DFT results

| compound | space group | system | experiment | functional | mean atomic volume [Å³/atom] |
|---|---|---|---|---|---|
| B2 NiAl | Pm-3m | - | volume = 11.96 Å³/atom (diffraction) | PET-OMat-S (machine-learned potential) | 12 |
| Pt5SnSi | P4/mmm | - | - | LDA | 16 |
| AlBAs2 | P3m1 | - | - | PBE+D3 | 18 |
| NbMo2 | Fmmm | - | - | PBEsol | 16 |
| HgZnPI | Pmm2 | +2% biaxial strain in the (001) plane | - | PBEsol | 29 |
| KCuH3 | I4/mcm | -2.4% uniaxial strain along [110] | - | PET-OMat-S+D3(BJ) (machine-learned potential) | 11 |
| Li2MgSi2O6 | R-3 | - | - | PET-OMAD-S (machine-learned potential) | 10 |
| Al4PAs2Sb | Pmm2 | -0.5% uniaxial strain along [001] | - | MACE-MPA-0 (machine-learned potential) | 24 |
| CsCl-type TiZn | - | - | - | PW91 | 15 |
| cadmium(II) chloride | R-3m | - | volume = 24.94 Å³/atom (diffraction) | r2SCAN+D3(BJ)-ATM | 25 |
| ZrVSiN | R3m | - | - | r2SCAN | 13 |
| La2AuAgSb4 | P-4m2 | - | - | r2SCAN | 27 |
| AgAuGa2O4 | P-6m2 | - | - | PBEsol | 12 |
| TaNbMo2Al12 | Pmmm | - | - | MACE-MPA-0 (machine-learned potential) | 15 |
| V3Sb2 | R-3m | +1% biaxial strain in the (0001) plane | - | r2SCAN | 18 |
| Zn7S4Se3 | R3m | R3m order with 29% unlike pairs | - | PBE | 22 |
| InGaN2 | P-4m2 | - | - | PBEsol | 13 |
| Pd2Ge | Pnma | - | - | LDA | 15 |
| 21R-carborundum | R3m | -0.75% uniaxial strain along [1-100] | unstrained SiC (P3m1): volume = 10.34 Å³/atom (diffraction) | PBEsol | 10 |
| ZnSnO2 | Imma | at 6 GPa | - | r2SCAN | 15 |
| SnSi5C4Ge2 | P3m1 | +2.4% uniaxial strain along [1-100] | - | GFN1-xTB (tight binding) | 15 |
| Heusler Co2VSi | - | - | - | r2SCAN | 11 |
| Cd3In2SiO8 | Cm | +1% biaxial strain in the (100) plane | - | MACE-MPA-0 (machine-learned potential) | 14 |
| YReOs2Si2 | Cmmm | at 6 GPa | - | PET-OMAD-S (machine-learned potential) | 16 |